Calculated properties

IrSBr (Pmmn)
functional: r2SCAN+D3(BJ)
average volume per atom: 22.0 Å3/atom

Co1 Ge1 V1 (F-43m, no. 216)
functional: DFT-r2SCAN
remark: without LO-TO splitting
highest optical phonon frequency at Γ: 302 cm⁻¹

Mn2 O3 (Ia-3, no. 206)
functional: DFT-PBEsol
maximum spin magnetic moment on a single atom: 3.448 μ_B
measured: Mn2 O3 (Pbca): ordered moment = 3.5 μB (for Mn, 2 K, neutron powder diffraction)

Ni5 Zn1 (Cmmm, no. 65)
functional: DFT-PBEsol
net magnetic moment μ: 0.31 μB/atom